First-principles data

Calculations on LuH2Cl (space group R-3m) (on the lattice of LuH2Br) with HSE06+D3(BJ) yield a calculated bandgap of 2.5 eV.
With GW (G0W0 from PBE), we obtain for InLa2NaTe4 (space group P2/m, No. 10) a calculated bandgap of 0.9 eV.
With DFT-HSE06, we obtain for Mg2Cd3S4Se (space group R3m) (+1.5% biaxial strain in the (10-10) plane, other dimensions held) a calculated bandgap of 2.0 eV.
Calculations on HgCd3S2Se2 (space group R3m, No. 160) (biaxially strained by +1% in the (10-10) plane) with r²SCANh yield a calculated bandgap of 1.1 eV.
Experiment gives unstrained CdTe (cubic, F-43m) a band gap of 1.44 eV (direct). With DD-RSH-CAM, we obtain for cinnabar-type cadmium telluride (space group P3_121, No. 152) ([1-100] axis strained uniaxially by +1%) a calculated bandgap of 1.0 eV.
Calculations on CuLuSrSe3 (space group Cmcm, No. 63) with DFT-r2SCAN yield a calculated bandgap of 1.4 eV.
Experiment gives LuPO4 (I41/amd) at ambient pressure a band gap of 8.27 eV (approximate value). Calculations on xenotime-type lutetium phosphate (at a pressure of 4 GPa) with DFT-HSE06 yield a calculated bandgap of 8.2 eV.
Calculations on thortveitite-type Sc2Ge2O7 (space group C2/m) (-0.75% biaxial strain in the (100) plane) with DFT-PBEsol yield a calculated bandgap of 4.4 eV.
With DFT-PBEsol, we obtain for GaMg3La4 (space group R-3m, No. 166) ([1-100] axis strained uniaxially by +3%) a calculated bandgap of 0.0 eV.
When K2CdSnS4 (monoclinic) is measured, the band gap is 2.2 eV. With DD-r²SCANH, we obtain for K2CdSnS4 (space group I-4) a calculated bandgap of 3.8 eV.
With DFT-PBEsol, we obtain for Al2CuZnPt4 (space group Cmmm, No. 65) a calculated bandgap of 0.0 eV.
With evGW@r²SCAN, we obtain for Sc3GaAl2N6 (space group P3m1) (on the lattice of In3GaAl2N6) a calculated bandgap of 4.5 eV.
Calculations on La2Ca2O2S3 (space group C2/m, No. 12) with DFT-r2SCAN yield a calculated bandgap of 2.6 eV.
With DFT-r2SCAN, we obtain for ZnMg3S4 (space group R-3m, No. 166) (at the lattice parameters of Mg3ZnSe4) a calculated bandgap of 2.1 eV.
With DFT-HSE06, we obtain for ThCa2Te4 (space group Cmmm, No. 65) a calculated bandgap of 2.0 eV.
Calculations on MoBa3O6 (space group C2/m, No. 12) with r²SCAN+D3(BJ) yield a calculated bandgap of 2.4 eV.
With LMBJ, we obtain for HgSb2S4 (space group C2/m) a calculated bandgap of 2.0 eV.
With SCAN0, we obtain for ZnMg3O4 (space group C2/m, No. 12) (biaxially strained by +1.6% in the (010) plane) a calculated bandgap of 6.2 eV.
With DFT-HSE06, we obtain for AlBN2 (space group P-4m2, No. 115) (shear strain of +1.5% between the [100] and [001] directions) a calculated bandgap of 4.4 eV.
Calculations on ZnTiZr (space group I4mm, No. 107) with DFT-PBEsol yield a calculated bandgap of 0.0 eV.
As measured, BiSbSe2Te (alloy, R-3m) at ambient pressure has a band gap of 0.26 eV (5 K, onset of infrared transmittance). Calculations on BiSbSe2Te (space group P21/m) (at 3 GPa) with rVV10 yield a calculated bandgap of 0.2 eV.
With SCAN, we obtain for Sc2InAl3N6 (space group P-3m1) (+1.6% biaxial strain in the (0001) plane, other dimensions held) a calculated bandgap of 1.7 eV.
When unstrained LiInTe2 (chalcopyrite, I-42d) is measured, the band gap is 1.46 eV. Calculations on chalcopyrite LiInTe2 (space group I-42d) (+2.4% biaxial strain in the (110) plane) with B1WC yield a calculated bandgap of 2.1 eV.
Calculations on AlIn3N4 (space group R3m, No. 160) with HISS yield a calculated bandgap of 1.9 eV.
Calculations on CuAcTeO6 (space group P312, No. 149) (shear strain of +3.6% between the [11-20] and [0001] directions) with DFT-HSE06 yield a calculated bandgap of 2.6 eV.
Calculations on PN2F5 (space group P1, No. 1) (at a pressure of 1.5 GPa) with HSE06+D3(BJ) yield a calculated bandgap of 10.2 eV.
Calculations on HfAgZn (space group P4/nmm) with revTPSS yield a calculated bandgap of 0.0 eV.
Calculations on HfMg2O4 (space group Imma, No. 74) with DFT-HSE06 yield a calculated bandgap of 6.0 eV.
Calculations on AlGeP (space group R3m, No. 160) (at the lattice parameters of AlSiP) with DFT-r2SCAN yield a calculated bandgap of 0.8 eV.
Calculations on Sr2SnI6 (space group C2/m) (+1.5% biaxial strain in the (001) plane) with HSE06+D3(BJ) yield a calculated bandgap of 2.9 eV.
With DFT-r2SCAN, we obtain for AlCuTiPt (space group P4_2/mmc, No. 131) a calculated bandgap of 0.0 eV.
Calculations on ScBrI2 (space group C2/m, No. 12) (at a pressure of 6 GPa) with DSH yield a calculated bandgap of 2.6 eV.